First-principles data

| Compound | Symmetry | System | Method | Remark | Result | experiment |
|---|---|---|---|---|---|---|
| orthorhombic Hf3SnO8 | Cmmm | - | GGA-PBEsol | - | electron effective mass m* 0.65 m_0 | - |
| trigonal Hg3Zn3SeTe5 | P3m1 | - | r²SCAN | - | unit cell dimension a 4.420 Å; c 21.96 Å; D_calc 6.769 g/cm3; average nearest-neighbor distance 2.677 Å | - |
| W4CoNi | R-3m | at 3 GPa | PET-OMat-S (machine-learned potential) | - | V/N 16 Å³/atom | - |
| HfZrN2 | Pmmn | +1% biaxial strain in the (001) plane | GGA-PBEsol | - | V/N 12 Å³/atom | - |
| rhombohedral ordered YIn0.5Ga0.5O3 | R3 | at 8 GPa | WC | doubtful | reciprocal of the direction-averaged inverse hole effective mass 2.721 m_0 | - |
| monoclinic AlB2N2P | Cm | (001) plane strained biaxially by -0.5% | PET-OMat-S+D3(BJ) (machine-learned potential) | - | V/N 11 Å³/atom | - |
| L12 HfRh3 | - | - | GGA-PBEsol | - | V/N 15 Å³/atom | volume 14.96 Å³/atom (diffraction) |
| cubic Cs2CdPbCl6 | Fm-3m | - | GGA-PBEsol | - | V/N 32 Å³/atom | - |
| In3Al5P8 | Cm | - | PET-OMat-S (machine-learned potential) | without LO-TO splitting | top zone-centre optical mode 437 cm^-1 | - |
| orthorhombic Ti2WAl5 | Pmm2 | (001) plane strained biaxially by -2% | GGA-PBEsol | - | DOS within ~0.2 eV of EF 0.597 states/eV per atom; ΔE vs. the undeformed cell 7.648 meV per atom; average in-plane stress (σxx + σyy)/2 (tensile > 0) -4.078 GPa | - |
| monoclinic Nb2TiWO8 | Cm | under uniaxial strain of -0.75% in the [001] direction | r²SCAN | - | longest Ti bond length in the first coordination shell 2.272 Å; mean strain normal to the load axis 0.288 % | - |
| rhombohedral MgZn5S6 | R3 | - | BLYP | - | electron effective mass m* 0.17 m_0 | - |